Simulation summary

## Ga2AlN2Sb (P3m1)
PBEsol results
softest optical mode frequency at q = 0 (negative if unstable): 40.57 cm⁻¹

## Cu2CdO4 (I41/amd)
SevenNet-0 (machine-learned potential) results
softest optical mode frequency at q = 0 (negative if unstable): 46.67 cm⁻¹

## K2NiCl4 (P4/mmm)
PBEsol results
softest optical mode frequency at q = 0 (negative if unstable): 82.05 cm⁻¹

## Ta2NbN3 (R32), +0.8% biaxial strain in the (10-10) plane
LDA results
softest optical mode frequency at q = 0 (negative if unstable): 219.8 cm⁻¹

## KScHf2O6 (Amm2)
SevenNet-l3i5 (machine-learned potential) results
softest optical mode frequency at q = 0 (negative if unstable): 26.56 cm⁻¹

## ScGaO3 (Pm-3m)
MACE-MPA-0 (machine-learned potential) results
softest optical mode frequency at q = 0 (negative if unstable): -230.8 cm⁻¹

## PbSi3C4 (P3m1)
PBEsol results
softest optical mode frequency at q = 0 (negative if unstable): 86.28 cm⁻¹

## RbLi4La (P6/mmm)
MACE-MPA-0 (machine-learned potential) results
remark: doubtful: it relaxed to a cell whose proportions differ from the given one's by over 8%
softest optical mode frequency at q = 0 (negative if unstable): 22.53 cm⁻¹

## HfSSe (P2/m), +0.75% biaxial strain in the (100) plane
PBE+D3(BJ) results
softest optical mode frequency at q = 0 (negative if unstable): 57.64 cm⁻¹

## In4PAs2Sb (Cm)
PET-MAD-S 1.6+D3(BJ) (machine-learned potential) results
softest optical mode frequency at q = 0 (negative if unstable): 39.98 cm⁻¹

## bismuthyl bromide (BiOBr) (Pnma), +1.5% biaxial strain in the (001) plane
PBEsol results
softest optical mode frequency at q = 0 (negative if unstable): 35.08 cm⁻¹
average electronic part of the relative permittivity: 6.629
orientationally averaged refractive index in the long-wavelength limit: 2.575
experimental value: BiOBr (layered BiOBr, P4/nmm): refractive index = 2.2 (nanostructure, at 1550 nm, in the basal plane, spectral ellipsometry)

## Li3Mg (Fm-3m)
PBE results
softest optical mode frequency at q = 0 (negative if unstable): 217.0 cm⁻¹

## Ga5YN6 (P3m1)
PET-OMAD-S+D3(BJ) (machine-learned potential) results
softest optical mode frequency at q = 0 (negative if unstable): -31.55 cm⁻¹

## ZnGeN2 (P3m1), +0.8% uniaxial strain along [11-20]
PBE results
softest optical mode frequency at q = 0 (negative if unstable): 117.6 cm⁻¹

## anatase TiO2 (I41/amd), +2% uniaxial strain along [001]
GFN1-xTB (tight binding) results
softest optical mode frequency at q = 0 (negative if unstable): -105.3 cm⁻¹

## HfZrO4 (P-4m2)
PET-OMAD-S (machine-learned potential) results
softest optical mode frequency at q = 0 (negative if unstable): 99.45 cm⁻¹

## In2SeS, 2D form, -1% biaxial strain in its plane
PBE results
softest optical mode frequency at q = 0 (negative if unstable): 39.80 cm⁻¹

## Be2RuPt (P4/mmm), at 8 GPa
PBE results
remark: doubtful
softest optical mode frequency at q = 0 (negative if unstable): 220.8 cm⁻¹

## CsInPb2F6 (R3)
SevenNet-0 (machine-learned potential) results
softest optical mode frequency at q = 0 (negative if unstable): 36.99 cm⁻¹

## magnesium germanium nitride (MgGeN2) (R3m)
LDA results
softest optical mode frequency at q = 0 (negative if unstable): 153.5 cm⁻¹

## Pb2NbZrO6 (P4/mmm)
SevenNet-l3i5 (machine-learned potential) results
softest optical mode frequency at q = 0 (negative if unstable): -105.3 cm⁻¹

## RhCu3 (Cmmm), -0.75% biaxial strain in the (001) plane
PBEsol results
softest optical mode frequency at q = 0 (negative if unstable): 90.96 cm⁻¹

## zirconium orthogermanate (ZrGeO4) (Cmmm)
PBE results
softest optical mode frequency at q = 0 (negative if unstable): 115.5 cm⁻¹

## Sr3AsCl3 (Pm-3m)
PET-OMat-S+D3(BJ) (machine-learned potential) results
softest optical mode frequency at q = 0 (negative if unstable): 57.48 cm⁻¹